| crystal | space group | system | theory | remark | result | lab value |
|---|---|---|---|---|---|---|
| α-bismuth(III) selenide | - | under biaxial strain of +1% in the (0001) plane | PBE+D3(BJ) | without LO-TO splitting | highest-frequency Γ mode without LO–TO splitting 175 cm-1 | unstrained Bi2Se3 (rhombohedral alpha, R-3m): highest zone-centre phonon = 172 cm⁻¹ (single crystal, Raman spectroscopy) |
| cubic Laves phase erbium dialuminide | - | - | GGA-PBEsol | - | volume per atom 19.7 Å3/atom | - |
| polar orthorhombic hafnia | Pca21, #29 | under biaxial strain of +1.5% in the (001) plane | GGA-PBEsol | - | longest Hf–X distance (X = first-shell neighbor) 2.260 Å; perpendicular strain ε⊥ along the (001) normal -0.918 % | - |
| orthorhombic WVN2 | Pmm2, #25 | cell parameters taken from NbVN2 | vdW-DF-cx | - | electronic density of states near the Fermi level (within about 0.2 eV) 0.514 states/eV per atom; average electron speed at the Fermi level 3.730 10⁵ m/s | - |
| GeAsSe | - | isolated sheet | r²SCAN | - | length of lattice vector a 5.068 Å; b lattice parameter 10.25 Å; mean nearest-neighbour distance 2.395 Å; thickness excluding van der Waals radii 3.381 Å | - |
| trigonal TiPt2SeTe5 | P3m1, #156 | - | PBE+D3(BJ) | - | density 8.775 g/cm³; mean nearest-neighbour distance 2.679 Å; length of lattice vector a 3.948 Å; c-axis lattice parameter 16.19 Å; average Ti-site bond length (6 nearest neighbors) 2.724 Å | - |
| CaF2-type platinum dialuminide | - | - | r²SCAN | - | elastic modulus C44 50.33 GPa; Poisson's ratio (Hill) 0.359; polycrystalline longitudinal sound velocity 5.016 km s⁻¹; transverse elastic wave velocity in the polycrystal 2.354 km s⁻¹; Debye temperature from elastic constants 306.1 K | - |
| monoclinic Ge3Si8C | Cm, #8 | - | PET-OMAD-S (machine-learned potential) | - | volume per atom 19.7 Å3/atom | - |